Crystal  Space group  System  Functional  Remark  Result  experiment
InCl$_{3}$  -  atomically thin sheet, cell parameters taken from InBr$_{3}$  rSCAN  -  E$_{vac}$ − E$_{CBM}$ 4.67 eV  -
Cd4SeTe3  P4/mmm  -  GGA-PBEsol  -  near-Fermi-level density of states (DOS, window half-width ≈ 0.2 eV) 0.410 states/eV per atom  -
MgCdSn2O4  Pm  -  GGA-PBE  -  directionally averaged hole effective mass (harmonic mean) 1.144 m_e  -
2H-Ge  -  -  RPBE  -  volume per atom 24.6 Å³ per atom  Ge (Fd-3m): volume = 22.64 Å³/atom (298 K, diffraction)
tetragonal AgGaS$_{2}$  -  (001) biaxial strain, ε = +1%  GGA-PBE  -  out-of-plane strain ε$_{⊥}$ for the (001) orientation -1.418 %  -
Ni$_{2}$Pt$_{3}$PdSi$_{3}$  Amm2, orthorhombic  -  GGA-PBEsol  -  crystal density 12.33 g/cc; mean NN distance 2.380 Å; lattice parameter a 3.369 Å; lattice parameter b 11.08 Å; c lattice constant 6.443 Å; avg. NN distance at the Ni site (11 neighbors) 2.673 Å  -
Tl4Au6S5  P31m  -  PET-OMat-S (machine-learned potential)  without LO-TO splitting  ω$_{max}$(Γ) 340 1/cm  -
CsAlSiO4  C2  -  HSE06  doubtful: it includes the strain energy of another functional's geometry  relative energy E$_{rel}$ (reference: Pna21 ordering) 16.48 meV per atom  -
BaSrHfSnO$_{6}$  F$\bar{4}$3m, cubic  -  LDA  -  volume per atom 13.6 Å³ per atom  -
NaH  Fm$\bar{3}$m, cubic  uniaxially strained by -2.4% along [001]  PBE+D3(BJ)  -  ΔE vs. the undeformed cell 1.309 meV per atom; uniaxial tensile stress (negative in compression) -1.327 GPa  -
H2MnO2  -  sheet  GGA-PBEsol  doubtful  lowest optical phonon frequency at Γ (imaginary shown as negative) 200.5 1/cm  -
beta-LiGaO$_{2}$  -  (010) biaxial strain, ε = +1%  GGA-PBE  -  volume per atom 11.3 Å³ per atom  unstrained LiGaO2 (Pna21): volume = 10.75 Å³/atom (diffraction)
t-ZrO$_{2}$  -  applied [001]–[100] shear of +1.5%  PET-OMat-S (machine-learned potential)  -  ΔE vs. the undeformed cell 0.127 meV per atom; tangential stress 0.252 GPa  -
VO$_{2}$  Pnma, orthorhombic  -  MACE-MPA-0 (machine-learned potential)  doubtful: it relaxed to a cell whose proportions differ from the given one's by over 8%  volume per atom 16.6 Å³ per atom  VO2 (P21/c): volume = 9.79 Å³/atom (diffraction)
Ba$_{2}$ZrTiO$_{6}$  P4/mmm, tetragonal  uniaxially strained by +2% along [001]  GGA-PBEsol  -  ΔE vs. the undeformed cell 4.164 meV per atom; uniaxial tensile stress (negative in compression) 5.012 GPa  -
alpha-GeTe  R3m  +1.6% biaxial strain in the (11-20) plane  r²SCAN  without LO-TO splitting  ω$_{max}$(Γ) 160 1/cm  unstrained GeTe (rhombohedral ferroelectric, R3m): highest zone-centre phonon = 127 cm⁻¹ (Raman scattering)